YCrO3 (Pnma): theory against experiment

Bulk modulus: calculated: r2SCAN+U 207 GPa; r2SCAN+U+rVV10 211 GPa; r2SCAN+rVV10 213 GPa; r2SCAN meta-GGA 208 GPa; DFT (PBE) 189 GPa | experiment: 208 GPa (GdFeO3-type perovskite, isothermal, from high-pressure compression); 208.4 GPa (synchrotron powder diffraction to 60 GPa)
Néel temperature: calculated: r2SCAN+U 71 K | experiment: 141 K (orthorhombic distorted perovskite, with weak ferromagnetism); 139 K (powder, EPR); 142 K (orthorhombic)
Static dielectric constant: calculated: r2SCAN+U and HSE06 15.9; r2SCAN, with HSE06's ε∞ 16.1; r2SCAN+U, with HSE06's ε∞ 15.9 | experiment: 21.7 (polycrystal, impedance spectroscopy)